Computed values

1. Cs2AgSbF6 (space group #225): DFT (PBEsol) (remark: without LO-TO splitting) ω_max(Γ) 434 cm^-1
2. B1 sodium iodide, +2.4% biaxial strain in the (001) plane: DFT (PBEsol) (remark: without LO-TO splitting) ω_max(Γ) 132 cm^-1 [experiment: NaI (Fm-3m): highest zone-centre phonon 115 cm⁻¹ (film, far-infrared transmission)]
3. niobium tungsten molybdenum sulfide Nb2WMoS8 (space group #25): GFN1-xTB (tight binding) (remark: doubtful: this method may have relaxed the cell to another structure than the given one; without LO-TO splitting) ω_max(Γ) 395 cm^-1
4. silver bifluoride (space group #166): SevenNet-l3i5 (machine-learned potential) (remark: without LO-TO splitting) ω_max(Γ) 1270 cm^-1
5. lanthanum ruthenium aluminum oxide La2RuAlO6 (space group #123): DFT (PBE) (remark: without LO-TO splitting) ω_max(Γ) 770 cm^-1
6. YSc2AlN4 (space group P2/m): PET-OMAD-S (machine-learned potential) (remark: without LO-TO splitting) ω_max(Γ) 694 cm^-1
7. β-silicon carbide, +1% biaxial strain in the (111) plane: PET-OMat-S (machine-learned potential) (remark: without LO-TO splitting) ω_max(Γ) 772 cm^-1 [experiment: unstrained SiC (3C (zinc blende), F-43m): highest zone-centre phonon 797.5 cm⁻¹ (292 K, FTIR reflectance)]
8. silver indium telluride (space group #115): PET-OMat-S (machine-learned potential) (remark: without LO-TO splitting) ω_max(Γ) 162 cm^-1 [experiment: AgInTe2 (I-42d): highest zone-centre phonon 168 cm⁻¹ (far-infrared reflectivity)]
9. HfZr (space group P-6m2): DFT (PBE) (remark: without LO-TO splitting) ω_max(Γ) 125 cm^-1
10. hcp cobalt: MACE-MPA-0 (machine-learned potential) (remark: without LO-TO splitting) ω_max(Γ) 246 cm^-1
11. chalcopyrite CuGaTe2 (space group I-42d), -0.8% biaxial strain in the (001) plane: PET-OMAD-S (machine-learned potential) (remark: without LO-TO splitting) ω_max(Γ) 204 cm^-1
12. IrO2, sheet, +1% biaxial strain in its plane: DFT (PBEsol) (remark: without LO-TO splitting) ω_max(Γ) 548 cm^-1
13. potassium zinc phosphide K4ZnP2 (space group #166): DFT (PBEsol) (remark: without LO-TO splitting) ω_max(Γ) 414 cm^-1 [experiment: highest zone-centre phonon 415 cm⁻¹ (powder, far-infrared absorption)]
14. A-type lutetium oxide (space group #164), +1.5% biaxial strain in the (0001) plane, other dimensions held: PBE+D3 (remark: without LO-TO splitting) ω_max(Γ) 500 cm^-1 [experiment: unstrained Lu2O3 (Ia-3): highest zone-centre phonon 612 cm⁻¹ (Raman)]
15. intermetallic Mn2Co (space group #69): DFT (PBEsol) (remark: without LO-TO splitting) ω_max(Γ) 276 cm^-1
16. Li2TaPO6 (space group #148): DFT (PBE) (remark: without LO-TO splitting) ω_max(Γ) 901 cm^-1